{"formula": "L12 ZrRh3", "sg": "Pm-3m", "case": "(111) plane strained biaxially by +3.6%", "xc": "DFT (PBEsol)", "remark": "without LO-TO splitting", "maximum zone-center phonon frequency (no LO-TO splitting) [cm^-1]": 208}
{"formula": "skippenite (Bi2Se2Te)", "sg": "R-3m", "xc": "r2SCAN+D3(BJ)", "remark": "without LO-TO splitting", "maximum zone-center phonon frequency (no LO-TO splitting) [cm^-1]": 172, "observed": "highest zone-centre phonon 159 cm⁻¹ (rhombohedral tetradymite-type, 300 K, polarised micro-Raman)"}
{"formula": "intermetallic ScPtCuIn", "sg": "F-43m", "xc": "HSE06 hybrid DFT", "remark": "without LO-TO splitting", "maximum zone-center phonon frequency (no LO-TO splitting) [cm^-1]": 228}
{"formula": "Co2Ge2Si", "sg": "P-3m1", "xc": "HISS", "remark": "without LO-TO splitting", "maximum zone-center phonon frequency (no LO-TO splitting) [cm^-1]": 328}
{"formula": "Sr4SeTe3", "sg": "Cmmm", "case": "fixed Ba4SeTe3 cell", "xc": "CAM-B3LYP", "remark": "without LO-TO splitting", "maximum zone-center phonon frequency (no LO-TO splitting) [cm^-1]": 134}
{"formula": "herzenbergite (tin monosulfide)", "case": "(001) plane strained biaxially by +3%", "xc": "r2SCAN meta-GGA", "remark": "without LO-TO splitting", "maximum zone-center phonon frequency (no LO-TO splitting) [cm^-1]": 295}
{"formula": "Cd2HgSeTe2", "sg": "Cm", "xc": "HSE06 hybrid DFT", "remark": "without LO-TO splitting", "maximum zone-center phonon frequency (no LO-TO splitting) [cm^-1]": 172}
{"formula": "In3Ga2P2Sb3", "sg": "R3m", "case": "-0.5% uniaxial strain along [0001]", "xc": "SevenNet-l3i5 (machine-learned potential)", "remark": "without LO-TO splitting", "maximum zone-center phonon frequency (no LO-TO splitting) [cm^-1]": 313}
{"formula": "Al8P4As3Sb", "sg": "P3m1", "case": "[11-20] axis strained uniaxially by -1.5%", "xc": "DFT (PBEsol)", "remark": "without LO-TO splitting", "maximum zone-center phonon frequency (no LO-TO splitting) [cm^-1]": 456}
{"formula": "lanthanum aluminum silicide (LaAl2Si2)", "sg": "P-3m1", "case": "+3% biaxial strain in (0001), no Poisson relaxation", "xc": "PET-MAD-S 1.6 (machine-learned potential)", "remark": "without LO-TO splitting", "maximum zone-center phonon frequency (no LO-TO splitting) [cm^-1]": 321}
{"formula": "Ga5PAs4", "sg": "I-4m2", "case": "(001) plane strained biaxially by +0.8%", "xc": "r2SCAN meta-GGA", "remark": "without LO-TO splitting", "maximum zone-center phonon frequency (no LO-TO splitting) [cm^-1]": 353}
{"formula": "Sc2GeSb", "sg": "R-3m", "xc": "DFT (PBEsol)", "remark": "without LO-TO splitting", "maximum zone-center phonon frequency (no LO-TO splitting) [cm^-1]": 255}
{"formula": "Au2Te2Se", "sg": "C2/m", "xc": "HSE06 hybrid DFT", "remark": "without LO-TO splitting", "maximum zone-center phonon frequency (no LO-TO splitting) [cm^-1]": 138}
{"formula": "lithium barium cadmium antimonide (Li2BaCdSb2)", "sg": "C2/m", "xc": "r2SCAN meta-GGA", "remark": "without LO-TO splitting", "maximum zone-center phonon frequency (no LO-TO splitting) [cm^-1]": 326}
{"formula": "potassium gold copper telluride (K2AuCuTe2)", "sg": "P-6m2", "xc": "MACE-MPA-0 (machine-learned potential)", "remark": "without LO-TO splitting", "maximum zone-center phonon frequency (no LO-TO splitting) [cm^-1]": 157}
{"formula": "stannite Cu2ZnGeSe4", "sg": "I-42m", "case": "+3.6% shear strain between [001] and [100]", "xc": "CHGNet 0.3.0+D3(BJ) (machine-learned potential)", "remark": "without LO-TO splitting", "maximum zone-center phonon frequency (no LO-TO splitting) [cm^-1]": 201}
{"formula": "intermetallic Zr3Pt", "sg": "Pm-3n", "xc": "HSE06 hybrid DFT", "remark": "without LO-TO splitting", "maximum zone-center phonon frequency (no LO-TO splitting) [cm^-1]": 232}
{"formula": "silicon tetrafluoride", "sg": "I-43m", "case": "at 4 gigapascals", "xc": "r2SCAN+D3(BJ)", "remark": "without LO-TO splitting", "maximum zone-center phonon frequency (no LO-TO splitting) [cm^-1]": 985}
{"formula": "Ga5P2As2Sb", "sg": "I-4m2", "xc": "r2SCAN meta-GGA", "remark": "without LO-TO splitting", "maximum zone-center phonon frequency (no LO-TO splitting) [cm^-1]": 358}
{"formula": "In6P5N", "sg": "C222", "xc": "PET-MAD-S 1.6 (machine-learned potential)", "remark": "without LO-TO splitting", "maximum zone-center phonon frequency (no LO-TO splitting) [cm^-1]": 456}
{"formula": "potassium lithium oxide (KLiO)", "sg": "F-43m", "xc": "SOGGA", "remark": "without LO-TO splitting", "maximum zone-center phonon frequency (no LO-TO splitting) [cm^-1]": 310}
{"formula": "CsK2PO4", "sg": "I-42m", "case": "at 5 gigapascals", "xc": "r2SCAN meta-GGA", "remark": "without LO-TO splitting", "maximum zone-center phonon frequency (no LO-TO splitting) [cm^-1]": 1020}
{"formula": "cobalt nickel oxide (CoNiO3)", "sg": "R-3", "xc": "DFT (PBEsol)", "remark": "without LO-TO splitting", "maximum zone-center phonon frequency (no LO-TO splitting) [cm^-1]": 628}
{"formula": "BaSiP2O8", "sg": "C2/m", "case": "at 6 gigapascals", "xc": "r2SCAN+D4", "remark": "without LO-TO splitting", "maximum zone-center phonon frequency (no LO-TO splitting) [cm^-1]": 1236}